Simulation summary

PbAl2ZrO6 [R32]
functional: DFT-PBE
formation energy from the elements: -2.49 eV atom⁻¹

Ti6NbN7 [R-3m], at 3 GPa
functional: DFT-r2SCAN
electronic DOS in a window of about ±0.4 eV centered on the Fermi energy: 0.410 states/eV per atom

In₄PO₄I [C2/m], +1% uniaxial strain along [100]
functional: DFT-r2SCAN
a-axis lattice constant: 13.06 Å
b: 3.698 Å
unit-cell parameter c: 8.260 Å
volumetric mass density: 5.958 g/cm^3
average nearest-neighbor distance ⟨dNN⟩: 2.263 Å
minimum distance from P to its nearest neighbors: 2.646 Å

LiVO₂ [P4/mmm]
functional: DFT-PBEsol
remark: not the ground state
B0: 198 GPa

InGaAsBi [P3m1], on the lattice of InGaAsSb
functional: DFT-PBE
average nearest-neighbor distance ⟨dNN⟩: 2.643 Å
mean distance d_avg of the 4 nearest atoms from the Bi site: 2.814 Å

Y₆ScGaN₈ [C2/m]
functional: DFT-PBE
hole eff. mass (directional harmonic avg.): 0.414 m₀

Ti4Nb4Si5Ge3 [Pm], -0.75% uniaxial strain along [100]
functional: revTPSS
electronic DOS in a window of about ±0.4 eV centered on the Fermi energy: 0.533 states/eV per atom

2H-WS2 [P63/mmc], +3% biaxial strain in the (0001) plane
functional: optB88-vdW
remark: without LO-TO splitting
highest phonon wavenumber at q = 0 (without LO–TO splitting): 408 1/cm
observed: unstrained WS2 (P63/mmc): highest zone-centre phonon 438.3 cm⁻¹ (powder, 300 K, infrared reflectance)

L10 NiPt
functional: DFT-r2SCAN
electronic DOS in a window of about ±0.2 eV centered on the Fermi energy: 1.046 states/eV per atom
spin polarization ratio near the Fermi energy: -64.78 %
maximum atom-resolved spin moment: 1.013 Bohr magnetons
observed: Ni0.5Pt0.5 (alloy, Fm-3m): ordered moment 0.28 μB (for Ni, magnetic diffuse neutron scattering)

ordered Mg₀.₅Hg₀.₅Se [P3m1], -2.25% uniaxial strain along [1-100]
functional: SevenNet-l3i5 (machine-learned potential)
energy difference ΔE with respect to the unstrained lattice: 1.825 meV per atom
uniaxial stress (tension positive): -0.875 GPa

RuPt4 [I4/mmm]
functional: DFT-PBE
a-axis lattice constant: 2.767 Å
unit-cell parameter c: 19.88 Å
volumetric mass density: 19.22 g/cm^3
average nearest-neighbor distance ⟨dNN⟩: 2.734 Å
minimum distance from Pt to its nearest neighbors: 2.712 Å
longest Pt–neighbour distance in the first coordination sphere: 2.845 Å

Co₂AgCu₂ [R3̄m], +2.4% biaxial strain in the (0001) plane, other dimensions held
functional: PW91
electronic DOS in a window of about ±0.2 eV centered on the Fermi energy: 0.596 states/eV per atom
spin polarization ratio near the Fermi energy: -49.70 %
maximum atom-resolved spin moment: 1.721 Bohr magnetons

BaCaTi₂O₆ [P4/mmm], at 4 GPa
functional: rigid-ion Morse (force field)
atomic volume: 11.8 Å3/atom

ThO2 [Fm-3m], +5.4% shear strain between [001] and [110]
functional: LAK
calculated minimum direct band gap: 5.016 eV
observed: unstrained ThO2 (Fm-3m): band gap 5.75 eV

VTi₃Si₈ [Amm2]
functional: rSCAN
electronic DOS in a window of about ±0.4 eV centered on the Fermi energy: 0.349 states/eV per atom

vanadium dioxide(R)
functional: DFT-PBEsol
atomic volume: 9.6 Å3/atom
observed: volume 9.77 Å³/atom (diffraction)